| compound | symmetry | case | expt. | method | remark | volume per atom [Å³ per atom] |
|---|---|---|---|---|---|---|
| cubic Mn4N | No. 221 | - | volume 11.57 Å³/atom (diffraction) | PBEsol | doubtful | 10 |
| SrEuPd2As2 | Imm2 | - | - | r²SCAN | - | 23 |
| trigonal AlGeSb | No. 164 | - | - | r²SCAN | - | 28 |
| monoclinic Ba2Si3O8 | No. 4 | -1.5% biaxial strain in the (001) plane | unstrained Ba2Si3O8 (P21): volume 15.67 Å³/atom (diffraction) | r²SCAN+D3(BJ)-ATM | - | 15 |
| tetragonal Zr3Ru2Pt | No. 123 | - | - | PBEsol | - | 17 |
| rhombohedral Ru7Co | No. 166 | - | - | SevenNet-0 (machine-learned potential) | - | 13 |
| triclinic C9H4Cl3IO | No. 2 | at 1.5 GPa | C9H4Cl3IO (P-1) at ambient pressure: volume 15.76 Å³/atom (296 K, diffraction) | MACE-MPA-0+D3(BJ) (machine-learned potential) | - | 14 |
| tetragonal MnPd4CuGa2 | No. 123 | - | - | PBEsol | - | 14 |
| cubic TiCo2Ga | No. 225 | - | volume 12.47 Å³/atom (diffraction) | PET-OMat-S (machine-learned potential) | - | 12 |
| monoclinic C16H10ZnN4S4 | No. 5 | +2% biaxial strain in the (010) plane | - | MACE-MPA-0+D3(BJ) (machine-learned potential) | - | 13 |
| monoclinic SiO2 | No. 9 | - | volume 14.65 Å³/atom (diffraction) | r²SCAN | - | 15 |
| Cd3In | Pm-3m | - | - | r²SCAN | - | 23 |
| Ba2MnO3 | P-3m1 | at 8 GPa | Ba2MnO3 (Cc) at ambient pressure: volume 17.88 Å³/atom (diffraction) | HSE06 | - | 16 |
| cubic AsF3 | No. 225 | - | - | r²SCAN | - | 10 |
| trigonal ordered HgS0.5Se0.25Te0.25 | No. 156 | - | - | PBEsol | - | 29 |
| In4N3P | Cm | - | - | PBEsol | - | 18 |
| tetragonal SrNbNO2 | No. 99 | - | - | revPBE0 | - | 14 |
| monoclinic Cd6S2Se3Te | No. 8 | -1.6% biaxial strain in the (001) plane | - | PBEsol | - | 28 |
| orthorhombic ordered SrSe0.25Te0.75 | No. 65 | - | - | LDA | - | 33 |
| rhombohedral Sb2Te3 | No. 167 | -1% uniaxial strain along [1-100] | unstrained Sb2Te3 (R-3m): volume 31.24 Å³/atom (diffraction) | TM | - | 36 |
| trigonal ordered CdSe0.5Te0.5 | No. 156 | - | - | bond-order (force field) | - | 31 |
| trigonal ScPbIO6 | No. 149 | - | - | HSE06 | - | 15 |
| monoclinic Y3PS2 | No. 12 | Immm order | - | PBEsol | - | 21 |
| LaFeSi | P4/nmm | +3% biaxial strain in the (100) plane | - | SevenNet-0 (machine-learned potential) | - | 21 |
| hcp Nb | P63/mmc | - | Nb (Im-3m): volume 18.56 Å³/atom (diffraction) | LDA | - | 18 |
| rhombohedral Sn2Ge5Se7 | No. 166 | +3% biaxial strain in the (0001) plane | - | r²SCAN | - | 24 |
| cubic TaNi | No. 221 | - | - | LDA | - | 14 |
| monoclinic C2H3N | No. 14 | at 3 GPa | C2H3N (P21/c) at ambient pressure: volume 9.72 Å³/atom (293 K, diffraction) | HSE06+D3(BJ) | - | 8 |
| tetragonal Mo2RhNi | No. 123 | - | - | r²SCAN+rVV10 | - | 14 |
| tetragonal Sr2CaNAs | No. 123 | - | - | LDA | - | 23 |
| monoclinic C34H24O2 | No. 15 | - | - | HSE06+D3(BJ) | - | 9 |
| orthorhombic IrPtSi2 | No. 26 | - | - | PBEsol | - | 14 |